{"compound": "LiGeP", "space_group": "R3m", "method": "B3PW91", "mean atomic volume [Å^3/atom]": 19.1}
{"compound": "Ag2GaO4", "space_group": "I41/a", "method": "MACE-MPA-0 (machine-learned potential)", "mean atomic volume [Å^3/atom]": 11.9}
{"compound": "Heusler TaRu2Al", "space_group": "Fm-3m", "method": "revTPSS", "mean atomic volume [Å^3/atom]": 14.4}
{"compound": "KLiZnSe2", "space_group": "I-4m2", "method": "PET-OMAD-S (machine-learned potential)", "mean atomic volume [Å^3/atom]": 22.5}
{"compound": "CuAgIn2Se4", "space_group": "I-4", "method": "HSE06 hybrid DFT", "mean atomic volume [Å^3/atom]": 26.5}
{"compound": "AsF4", "space_group": "P1", "system": "at 4.5 GPa", "method": "r²SCAN+D3(BJ)", "mean atomic volume [Å^3/atom]": 11.7}
{"compound": "FePd2Cu", "space_group": "P4/mmm", "system": "uniaxially strained by +0.75% along [001]", "method": "HSE06 hybrid DFT", "remark": "doubtful: the cells may be in different spin or electronic states, so their differences needn't come from the stated change", "mean atomic volume [Å^3/atom]": 14.1}
{"compound": "Ti2InSi", "space_group": "P4/mmm", "method": "WC", "mean atomic volume [Å^3/atom]": 16.5}
{"compound": "Cu2Ga4As2Se3S", "space_group": "C2", "method": "r2SCAN meta-GGA", "mean atomic volume [Å^3/atom]": 21.6}
{"compound": "CdZnSeTe", "space_group": "P3m1", "system": "biaxial ε∥ = -3%, (0001) plane", "method": "Stillinger-Weber (force field)", "mean atomic volume [Å^3/atom]": 26.9}
{"compound": "ScRuGa", "space_group": "Cmcm", "method": "WC", "mean atomic volume [Å^3/atom]": 16.4}
{"compound": "nickel monoaluminide", "space_group": "Imma", "method": "GAM", "remark": "doubtful: it relaxed to a cell whose proportions differ from the given one's by over 8%", "mean atomic volume [Å^3/atom]": 12.2, "experiment": "NiAl (Pm-3m): volume = 11.96 Å³/atom (diffraction)"}
{"compound": "Mg2Si", "space_group": "Fm-3m", "system": "+2% biaxial strain in the (111) plane", "method": "r2SCAN meta-GGA", "mean atomic volume [Å^3/atom]": 21.8, "experiment": "unstrained Mg2Si (Fm-3m): volume = 21.22 Å³/atom (diffraction)"}
{"compound": "LaZnSi", "space_group": "Imma", "method": "GGA-PBEsol", "mean atomic volume [Å^3/atom]": 21.6}
{"compound": "Au2HgSiS2Se2", "space_group": "Fmm2", "method": "PET-MAD-S 1.6+D3(BJ) (machine-learned potential)", "mean atomic volume [Å^3/atom]": 23.2}
{"compound": "Ag2Cd2I5Cl", "space_group": "Cm", "method": "r2SCAN meta-GGA", "mean atomic volume [Å^3/atom]": 35.9}
{"compound": "Pb4Se2STe", "space_group": "Cmmm", "method": "r²SCAN-L", "mean atomic volume [Å^3/atom]": 30.2}
{"compound": "Al3InSe4", "space_group": "Pm-3m", "system": "uniaxially strained by +0.8% along [110]", "method": "HSE06 hybrid DFT", "mean atomic volume [Å^3/atom]": 21.5}
{"compound": "SnGeSTe", "space_group": "Cm", "method": "r2SCAN meta-GGA", "mean atomic volume [Å^3/atom]": 27.3}
{"compound": "Sc2Ru3Sn", "space_group": "Cmmm", "method": "PET-MAD-S 1.6 (machine-learned potential)", "mean atomic volume [Å^3/atom]": 16.2}
{"compound": "W2IrPt", "space_group": "Cmmm", "method": "PET-MAD-S 1.6 (machine-learned potential)", "mean atomic volume [Å^3/atom]": 15.1}
{"compound": "Ca2NiPtGa", "space_group": "Cm", "method": "PET-OMat-S (machine-learned potential)", "mean atomic volume [Å^3/atom]": 20.6}
{"compound": "V2TaSn", "space_group": "Cmcm", "system": "biaxial ε∥ = -2.25%, (001) plane", "method": "PET-OMat-S (machine-learned potential)", "mean atomic volume [Å^3/atom]": 16.0}
{"compound": "Al4P2AsSb", "space_group": "R3m", "system": "biaxial ε∥ = +3%, (0001) plane", "method": "r2SCAN meta-GGA", "mean atomic volume [Å^3/atom]": 24.2}